{"formula": "BFH4Na2", "sg": "R3m, no. 160", "xc": "r2SCAN", "formation energy [eV/atom]": -0.94}
{"formula": "PdSe2I6", "sg": "P-1", "xc": "optB86b-vdW", "formation energy [eV/atom]": -0.06}
{"formula": "K2Ge(OH)6", "sg": "R-3", "xc": "r2SCAN+rVV10", "formation energy [eV/atom]": -1.49}
{"formula": "O7Sc2V2", "sg": "Fd-3m, no. 227", "xc": "r2SCAN+U", "formation energy [eV/atom]": -3.09}
{"formula": "AlMnY", "sg": "Imma, no. 74", "xc": "r2SCAN", "formation energy [eV/atom]": -0.38}
{"formula": "CeGa2Ni", "sg": "Cmmm, no. 65", "xc": "r2SCAN", "formation energy [eV/atom]": -0.65}
{"formula": "Sc3Sb2S", "sg": "P-3m1", "xc": "r2SCAN", "formation energy [eV/atom]": -1.40}
{"formula": "dicobalt germanide", "sg": "P-3m1, no. 164", "xc": "r2SCAN", "formation energy [eV/atom]": 0.01}
{"formula": "sodium monoxide", "sg": "Fm-3m, no. 225", "xc": "r2SCAN", "formation energy [eV/atom]": -1.36, "lab value": "formation enthalpy -415.9 kJ/mol (298 K)"}
{"formula": "AsSY2", "sg": "R-3m, no. 166", "xc": "r2SCAN", "formation energy [eV/atom]": -2.07}
{"formula": "cubic caesium perchlorate", "xc": "r2SCAN", "formation energy [eV/atom]": -0.74, "lab value": "CsClO4 (Pnma): formation enthalpy -443.1 kJ/mol (298.15 K, evaluated thermochemical table)"}
{"formula": "ordered Cd0.75Zn0.25Te", "sg": "I-42m, no. 121", "xc": "HSE06+D3", "formation energy [eV/atom]": -0.48}
{"formula": "TaTc", "sg": "Pm-3m", "xc": "r2SCAN", "formation energy [eV/atom]": -0.58}
{"formula": "Ca2Cl5Na", "sg": "Cmcm, no. 63", "xc": "r2SCAN", "formation energy [eV/atom]": -2.55}
{"formula": "Ag6AuIn", "sg": "P-6m2", "xc": "r2SCAN", "formation energy [eV/atom]": -0.05}
{"formula": "V2InC", "sg": "P63/mmc", "xc": "r2SCAN", "formation energy [eV/atom]": -0.44}
{"formula": "CsCl-type ruthenium monoaluminide", "xc": "r2SCAN", "formation energy [eV/atom]": -0.71, "lab value": "formation enthalpy -120 kJ/mol"}
{"formula": "Cs2CaBr4", "sg": "I4/mmm", "xc": "r2SCAN+rVV10", "formation energy [eV/atom]": -2.19}
{"formula": "Bi4SnTe7", "sg": "P-3m1, no. 164", "xc": "r2SCAN+rVV10", "formation energy [eV/atom]": -0.27, "lab value": "formation enthalpy -255.8 kJ/mol, or -0.2209 eV/atom (298 K, EMF)"}
{"formula": "FeGeSc", "sg": "P-62m, no. 189", "xc": "r2SCAN", "formation energy [eV/atom]": -0.57}
{"formula": "IrSiTa", "sg": "Pnma, no. 62", "xc": "r2SCAN", "formation energy [eV/atom]": -0.88}
{"formula": "ScGa", "sg": "Cmcm", "xc": "r2SCAN", "formation energy [eV/atom]": -0.68}
{"formula": "AlAs2Na3", "sg": "Ibam, no. 72", "xc": "r2SCAN", "formation energy [eV/atom]": -0.66}
{"formula": "Sc5SiTe5", "sg": "C2/m", "xc": "r2SCAN+rVV10", "formation energy [eV/atom]": -1.31}